Simulation summary

## nickel monoaluminide [R-3m], relaxed from C2/m
DFT (PBE) results
density: 5.641 g/cm³
mean distance to the nearest neighbour: 2.508 Å
lattice constant a: 2.733 Å
lattice constant c: 11.69 Å
shortest distance from Ni to another atom: 2.508 Å
measured: NiAl (Pm-3m): density = 5.86 g/cm³

## rock-salt vanadium monocarbide
r2SCAN meta-GGA results
volume: 8.9 Å³/atom
measured: volume = 9.14 Å³/atom (diffraction)

## TiGeO4 [Cmmm], +2% isotropic strain within the (100) plane
DFT (PBE) results
volume: 10.6 Å³/atom

## cubic perovskite barium titanium oxide
r2SCAN meta-GGA results
remark: doubtful: it includes the strain energy of another functional's geometry
formation energy: -3.36 eV/atom
measured: BaTiO3 (P4mm): formation enthalpy = -1659.8 kJ/mol, or -3.4405 eV/atom (298 K)

## InZnScO4 [R3m], -0.8% axial strain in the [11-20] direction
SevenNet-l3i5+D3(BJ) (machine-learned potential) results
lowest optical phonon at the zone centre (negative if imaginary): 76.87 cm⁻¹

## SnCuAg2 [Pmn2_1]
r2SCAN meta-GGA results
formation energy: 0.08 eV/atom

## manganese arsenide [P6_3/mmc], relaxed from P63/mmc
PET-OMat-S (machine-learned potential) results
volume: 15.8 Å³/atom
measured: MnAs (Pnma): volume = 16.73 Å³/atom (diffraction)

## lithium hydroxide [P4/nmm], +0.75% axial strain in the [100] direction
HSE06@PBE results
computed smallest direct gap: 6.126 eV

## zirconium oxide [Pnma]
MACE-MPA-0 (machine-learned potential) results
volume: 21.9 Å³/atom
measured: ZrO2 (P21/c): volume = 11.73 Å³/atom (298 K, diffraction)

## tetragonal ZnNi
DFT (PBEsol) results
resistivity times mean free path, ρλ (in the basal plane): 12.77 10⁻¹⁶ Ω m²
resistivity times mean free path, ρλ (along c): 6.240 10⁻¹⁶ Ω m²

## NaEuTl2 [P4/mmm]
DFT (PBEsol) results
computed band gap: 0.00 eV

## SnAl2BaO6 [R32]
DFT (PBEsol) results
volume: 11.1 Å³/atom